SnSiO4 (Cmmm), at 10 GPa; PET-OMat-S+D3(BJ) (machine-learned potential); volume per atom 9.7 Å³ per atom
Ag₄S₃O₃ (P1); PBEsol; volume per atom 16.2 Å³ per atom
Ba₂LaTaO₆ (C2/m); r2SCAN; volume per atom 16.2 Å³ per atom
InGa₂Al₃Sb₆ (P3m1), pressurized to 2 GPa; r2SCAN; volume per atom 29.1 Å³ per atom
Fe₃PbGe₂ (P6̄m2); r2SCAN; volume per atom 16.8 Å³ per atom
lead hafnate (PbHfO₃) (R3m), -0.75% (0001) biaxial strain; LDA; volume per atom 13.6 Å³ per atom [measured: unstrained PbHfO3 (Pbam): volume 14.10 Å³/atom (100 K, diffraction)]
BaTiF6 (Fm-3m); revTPSS; volume per atom 22.6 Å³ per atom
HfWSi (Pnma); HSE06; volume per atom 16.4 Å³ per atom
KSr2O6I (R-3), +1.5% biaxial strain in the (11-20) plane; SevenNet-l3i5 (machine-learned potential) (remark: doubtful: the cells may differ in a second way, such as a distortion that only some of them made, so their differences needn't come from the stated change); volume per atom 16.3 Å³ per atom
ordered AlP₀.₅Sb₀.₅ (Cm); PET-OMAD-S (machine-learned potential); volume per atom 24.3 Å³ per atom
Ca3Cu2O5 (Immm); r2SCAN+rVV10; volume per atom 12.0 Å³ per atom
Rb₂Li₂MgZnSe₄ (C222); r2SCAN; volume per atom 25.3 Å³ per atom
zirconium(IV) sulfide (ZrS₂) (P6₃mc), -3% (0001) biaxial strain; r2SCAN+D3(BJ); volume per atom 21.9 Å³ per atom
rocksalt lithium fluoride; PBEsol+D3(BJ); volume per atom 7.8 Å³ per atom [measured: volume 8.17 Å³/atom (diffraction)]
scandium oxysulfide (Sc₂O₂S) (P3̄m1), -4.5% [0001] uniaxial strain; PBEsol; volume per atom 13.0 Å³ per atom [measured: unstrained Sc2O2S (P63/mmc): volume 13.43 Å³/atom (diffraction)]
FrKAg2Te2 (P-3m1); HSE06; volume per atom 35.9 Å³ per atom
ordered ZrAl₀.₅In₀.₅ (I4/mmm); r2SCAN+SOC; volume per atom 20.6 Å³ per atom
AgZn₂AlS₄ (I4̄2m); HSE06; volume per atom 20.6 Å³ per atom
Ga₃AlSb₂PN (Pm); r2SCAN+SOC; volume per atom 20.9 Å³ per atom
TiPtS2Se2 (P-3m1); r2SCAN+D3(BJ); volume per atom 20.6 Å³ per atom
Ta₃MoGa₂C₂ (P3m1); LDA; volume per atom 13.5 Å³ per atom
RhPt₅ (P4/mmm); optB88-vdW; volume per atom 15.5 Å³ per atom
CsK₃AuCl₃ (Pm3̄m), +3% (111) biaxial strain; SCAN+rVV10; volume per atom 35.7 Å³ per atom
Cu₈SeO₃ (F4̄3m); LDA; volume per atom 14.3 Å³ per atom